{"formula": "hexagonal In", "sg": "P-6m2, no. 187", "xc": "r2SCAN+rVV10", "atomic volume [Å³ per atom]": 26.2, "observed": "In (I4/mmm): volume 25.49 Å³/atom (diffraction)"}
{"formula": "tetragonal BiIrNa", "sg": "I4/mmm, no. 139", "xc": "r2SCAN+rVV10", "atomic volume [Å³ per atom]": 22.1}